crystal  space group  system  functional  remark  average volume per atom [Å^3/atom]  experiment
AgSbSe2  P3m1  at 6 GPa  AM05  -  25.9  -
α-SnSe  Pnma  +0.5% uniaxial strain along [100]  rev-vdW-DF2  -  27.3  unstrained SnSe (Fm-3m): volume 27.27 Å³/atom (diffraction)
GaNaSi₂O₆  C2/c, #15  -  PET-OMat-S+D3(BJ) (machine-learned potential)  -  10.6  volume 10.40 Å³/atom (145 K, diffraction)
zinc tin nitride  P-6m2, #187  -  r2SCAN+rVV10  -  14.6  -
Al₂Ga₃InP₆  Cm, #8  -  MACE-MPA-0 (machine-learned potential)  -  21.8  -
ordered W₀.₇₅Mo₀.₂₅S₂  P-6m2, #187  -  PBE+D3(BJ)  -  17.4  -
GaI₃O₉  P6₃, #173  -  MACE-MPA-0 (machine-learned potential)  -  15.4  volume 14.56 Å³/atom (290 K, diffraction)
GaAuHf  P-6m2, #187  under biaxial strain of +3% in the (0001) plane  DFT-PBE  -  18.9  -
Mo₃WS₅Se₃  Pm, #6  -  PBE+D3(BJ)  -  18.3  -
hcp calcium metal  P6₃/mmc, #194  starting from hexagonal close packing  DFT-PBE  -  41.0  Ca (Fm-3m): volume 43.34 Å³/atom (diffraction)
bismuth oxytelluride  I4/mmm, #139  -  LAK  -  21.5  -
stannite-type copper cadmium tin selenide  -  -  PET-OMAD-S+D3(BJ) (machine-learned potential)  -  23.2  volume 24.26 Å³/atom (diffraction)
rock-salt ScS  Fm-3m  +1.5% biaxial strain in the (110) plane  DFT-PBE  -  18.0  unstrained ScS (Fm-3m): volume 17.23 Å³/atom (diffraction)
KAlF4  I-4m2  -  DFT-PBE  -  16.8  KAlF4 (P4/mbm): volume 13.06 Å³/atom (diffraction)
zinc-blende mercury(II) selenide  -  under biaxial strain of +4.5% in the (001) plane  vdW-DF-cx  -  29.6  unstrained HgSe (F-43m): volume 28.07 Å³/atom (diffraction)
defect stannite zinc indium selenide  I-42m, #121  -  PBEsol+D3  -  25.5  ZnIn2Se4 (I-4): volume 26.60 Å³/atom (diffraction)
PtMn  P4/mmm  +1% uniaxial strain along [001]  DFT-PBEsol  doubtful: the run may have ended in a false, metastable or unconverged electronic or spin state  13.9  unstrained PtMn (P4/mmm): volume 14.66 Å³/atom (diffraction)
ordered Si₁.₅Sn₀.₅C  P3m1, #156  under an applied pressure of 2 GPa  rev-vdW-DF2  -  14.4  -
WGeSi  Cmcm, #63  under biaxial strain of +1% in the (010) plane  LAK  -  14.6  -
SrGa2  P6/mmm  -  DFT-PBEsol  -  25.0  -
ordered Si₀.₅Ge₀.₄Sn₀.₁  R3m, #160  under biaxial strain of -1.6% in the (0001) plane  GFN1-xTB (tight binding)  -  23.2  -
LiRbO  P6₃/mmc, #194  -  DFT (LDA)  -  14.2  LiRbO (Pnma): volume 17.11 Å³/atom (diffraction)
HgCdSTe  P4/mmm, #123  -  SevenNet-0 (machine-learned potential)  -  25.8  -
SnTiSrBaO₆  Pmmm, #47  under biaxial strain of -1.2% in the (100) plane  PET-MAD-S 1.6 (machine-learned potential)  -  12.8  -
AgGdS₂  R3m, #160  under biaxial strain of -3.6% in the (0001) plane  MACE-MPA-0 (machine-learned potential)  -  25.9  unstrained AgGdS2 (P21): volume 22.65 Å³/atom (diffraction)
anti-rutile dititanium nitride  -  -  DFT (LDA)  -  11.8  volume 12.37 Å³/atom (diffraction)
ordered InP₀.₅As₀.₅  P3m1, #156  -  DFT-PBEsol  -  26.8  -
ordered Mg₀.₄Zn₀.₆O  I-4m2, #119  under an applied pressure of 6 GPa  DFT-PBE  -  11.8  -
B1 hafnium(IV) carbide  -  -  WC  -  12.3  -
Sn₂CuAg₂Ni₃  Pmm2, #25  -  DFT (r2SCAN)  -  14.8  -
TiGe  P6₃/mmc, #194  -  DFT-PBE  -  21.7  -
cubic caesium tin bromide  Pm-3m, #221  -  DFT (r2SCAN)  -  39.4  -